Simulation summary

| Compound | Symmetry | Case | Functional | Remark | Result | measured |
|---|---|---|---|---|---|---|
| rubidium palladium gold fluoride Rb₂PdAuF₆ | Fm3̄m, no. 225 | - | r²SCAN | - | ρ 5.875 g/cm^3; avg. NN distance r_NN 2.299 Å; a-axis length 8.729 Å | - |
| lutetium tantalum arsenide LuTaAs₂ | P6₃/mmc, no. 194 | - | r2SCAN+rVV10 | - | V/N 19.6 Å^3/atom | - |
| rocksalt yttrium nitride | Fm3̄m, no. 225 | biaxial ε_∥ = +1.5%, (001) plane | HSE | without LO-TO splitting | ω_max(Γ) 246 cm^-1 | - |
| Au₂AgCd intermetallic | P4/mmm, no. 123 | - | rev-vdW-DF2 | - | density of states N(E) averaged over approximately E_F ± 0.4 eV 0.289 states/eV per atom | - |
| TiMoSSe₃ | P3m1, no. 156 | biaxial ε_∥ = -0.8%, (0001) plane | GFN1-xTB (tight binding) | doubtful: it relaxed to a cell whose proportions differ from the given one's by over 8%; without LO-TO splitting | ω_max(Γ) 323 cm^-1 | - |
| strontium ruthenium iridium selenide SrRuIrSe₆ | P312, no. 149 | - | GGA-PBEsol | - | V/N 22.5 Å^3/atom | - |
| sodium lithium mercury iodide NaLiHg₂I₆ | Cm, no. 8 | - | r²SCAN | - | ⟨ε_∞⟩ 4.487; orientationally averaged refractive index in the long-wavelength limit 2.118 | - |
| CaSnSeO₆ | P312, no. 149 | - | PBEsol+D3 | - | m_h* (harmonic average over directions) 3.545 m_0 | - |
| wolframite-type magnesium tungstate | - | - | r2SCAN+D3(BJ) | - | V/N 10.8 Å^3/atom | volume = 11.00 Å³/atom (diffraction) |
| Ir₂ZnGa intermetallic | P4/mmm, no. 123 | - | LDA | without LO-TO splitting | ω_max(Γ) 264 cm^-1 | - |
| Na₄Ag₂Br₃Cl₃ | Amm2, no. 38 | - | r²SCAN | - | average electron effective mass 0.35 m_0 | - |
| Si₄Sn₃Ge | P1, no. 1 | - | HSEsol | - | frequency of the highest optical mode at Γ in the computed cell 495.3 cm^-1; ΔE_mix vs. C2/c SiGe and C2/c SiSn 14.86 meV per atom | - |
| Sn4SSeTe2 | R3m | +2.4% biaxial strain in the (11-20) plane | PET-OMat-S (machine-learned potential) | doubtful: the cells may differ in a second way, such as a distortion that only some of them made, so their differences needn't come from the stated change; without LO-TO splitting | ω_max(Γ) 188 cm^-1 | - |
| strontium gold oxide SrAuO₂ | C2/m, no. 12 | - | HSE06+BSE | - | E_b (lowest direct exciton) 1.109 eV | - |
| V₃In intermetallic | Pm3̄n, no. 223 | at 6 gigapascals | r²SCAN | - | a-axis length 4.885 Å; ρ 7.624 g/cm^3; avg. NN distance r_NN 2.515 Å; mean distance between the vanadium site and the 14 closest atoms 2.839 Å | - |
| Sn₂HfS₂Se₄ | P3m1, no. 156 | - | optB88-vdW | - | E_form -0.77 eV/atom | - |
| In5PAs2Sb2 | Imm2 | +1.2% shear strain between [100] and [001] | r²SCAN | - | avg. NN distance r_NN 2.649 Å; shortest In–neighbor distance in the first coordination shell 2.573 Å; maximum distance from In to its first-shell neighbors 2.828 Å | - |
| strontium ruthenium aluminum oxide Sr₂RuAlO₆ | Fm3̄m, no. 225 | - | LDA | not the ground state | density of states N(E) averaged over approximately E_F ± 0.2 eV 0.505 states/eV per atom; spin polarization ratio near the Fermi energy -2.79 %; largest local magnetic moment (spin contribution) 0.979 μ_B | - |
| HfMnCuRh intermetallic | F4̄3m, no. 216 | - | GGA-PBEsol | - | density of states N(E) averaged over approximately E_F ± 0.2 eV 0.775 states/eV per atom; Fermi velocity averaged over the Fermi surface 3.973 10⁵ m/s; spin polarization ratio near the Fermi energy -10.13 %; elastic modulus C11 155.7 GPa; elastic modulus C12 162.5 GPa; elastic modulus C44 65.63 GPa | - |
| 2H-WS2 | P63/mmc | -4.5% uniaxial strain along [1-100], other dimensions held | GFN1-xTB (tight binding) | doubtful: it relaxed to a cell whose proportions differ from the given one's by over 8% | strain energy 24.78 meV per atom; uniaxial normal stress (compression negative) -10.95 GPa | - |
| MgTlInZnF₆ | F4̄3m, no. 216 | - | GGA-PBEsol | - | V/N 13.7 Å^3/atom | - |
| tungsten tin platinum sulfide WSnPtS₆ | Cm, no. 8 | - | BEEF-vdW | doubtful | density of states N(E) averaged over approximately E_F ± 0.2 eV 0.316 states/eV per atom | - |
| PtCu2 | P-3m1 | - | vdW-DF-C09 | - | density of states N(E) averaged over approximately E_F ± 0.2 eV 0.344 states/eV per atom; Fermi velocity averaged over the Fermi surface 8.575 10⁵ m/s | - |
| RhAlCu₄ intermetallic | P4/mmm, no. 123 | - | r²SCAN | - | density of states N(E) averaged over approximately E_F ± 0.2 eV 0.463 states/eV per atom; Drude ħω_p (rms average over x, y and z) 5.367 eV; basal-plane Drude plasma energy ħω_p 5.557 eV; free-carrier plasma energy in the c direction 4.967 eV; directionally averaged resistivity–mean free path product 10.43 10⁻¹⁶ Ω m²; ab-plane ρ × λ 9.577 10⁻¹⁶ Ω m² | - |